| Formula | Symmetry | Case | Functional | Remark | Result | measured |
|---|---|---|---|---|---|---|
| MgZnSiO4 | Imma | - | SevenNet-0 (machine-learned potential) | - | bulk modulus B0 180 GPa | - |
| Ga3P3H2 | R3m, rhombohedral | - | HSE06 | - | calculated bandgap energy 2.26 eV | - |
| GeSiO4 | I-4 | Al substituting for Si, 1 in 5 | PBE | doubtful | ΔE_sub 2.48 eV | - |
| zinc-blende BP | F-43m | neutral B-on-P antisite, 54-atom cell, P-rich | PBE+D3(BJ) | doubtful: it includes the strain energy of another functional's geometry | E_f 4.69 eV | - |
| CaMg | - | thin (11-20)-oriented layer, ≈7-Å-thick layer, film plane {110} in the underlying cubic frame, outermost Ca exchanged for Sr | LDA | - | electronic density of states near the Fermi level (within about 0.2 eV) 1.034 states/eV per atom | - |
| TaVO5 (0 1 0) surface | P21/m, monoclinic | 5.6 Å thick | SevenNet-l3i5 (machine-learned potential) | - | specific surface energy 0.51 J m-2 | - |
| CCOC (1 0 0) surface | I4/mmm, tetragonal | 9.6 Å thick | PBE | - | calculated bandgap energy 0.00 eV | bulk Ca2CuO2Cl2 (I4/mmm): band gap 2.0 eV (single crystal, 77 K, scanning tunnelling spectroscopy) |
| hafnium germanate | P2/c, monoclinic | - | PBEsol | - | average high-frequency dielectric constant 4.196; mean long-wavelength refractive index 2.048 | - |